First-principles data

Task: estimate the r²SCAN+rVV10 result for Cu2B3N3I2 (P321).
Answer: energy of formation -0.87 eV/atom

Task: estimate the HSE result for monoclinic CsBS2 (C2/c).
Answer: calculated least direct gap 4.33 eV

Task: estimate the the study of a defect (r²SCAN, against HSE06's band edges) result for interstitial H in SmRhO3 (Pnma).
Answer: formation energy of interstitial H⁺ at the valence-band top -0.09 eV and defect's formation energy in mid-gap, under the growth that favours it 1.28 eV

Task: estimate the DFT code (PBEsol) result for Si: the Si(001) surface with 3 Si added, structure 254ee4.
Answer: energy from the start 0.24 eV

Task: estimate the r²SCAN result for hexagonal LaAlSi (P-6m2).
Answer: net moment 0.00 μB/atom

Task: estimate the VASP (PBEsol with hybrid band edges) result for GaN, doped with 10^16.8 cm⁻³ Mg, grown at 1000 °C with anion share 1.
Answer: acceptor level 0.529 eV

Q: What does r²SCAN give for NiSi3P (P-3m1)?
A: The energy of formation is -0.20 eV/atom.

Task: estimate the r²SCAN result for AcPt2Si2 (C2/m).
Answer: net moment 0.00 μB/atom

Q: What does GGA-PBE give for ThV2Ge2C (P4/mmm)?
A: The net moment is 0.00 μB/atom.

Q: What does HSE give for orthorhombic lead(II) bromide?
A: The calculated band gap is 4.06 eV.
In experiments on PbBr2 (Pnma), the band gap is 4.1 eV (8 K, two-photon excitation spectroscopy).

Task: estimate the r²SCAN result for tetragonal RhCu2Be2 (P4/mmm).
Answer: net moment 0.00 μB/atom

Task: estimate the VASP (PBE) result for the Cu/Pd(100) system at a growth temperature of 300 K and a deposition flux of 0.01 monolayers/s.
Answer: terrace barrier 0.666 eV, descent barrier 0.515 eV, log10 of the islands per cm² 13.17, seed left bare at 1 ML 4.34 % and atoms swapped into the seed 0.0 %

Task: estimate the HSE result for orthorhombic InGa2AlAs4 (Pmn2_1).
Answer: calculated band gap 1.42 eV

Task: estimate the r²SCAN+rVV10 result for ThAlCN (P63mc).
Answer: volume 15.4 Å³/atom

Task: estimate the HSE result for monoclinic ThTeIF (P2_1/m).
Answer: calculated band gap 2.49 eV

Q: What does r²SCAN give for tetragonal V4GaGe2Si (I4/mcm)?
A: The calculated band gap is 0.00 eV.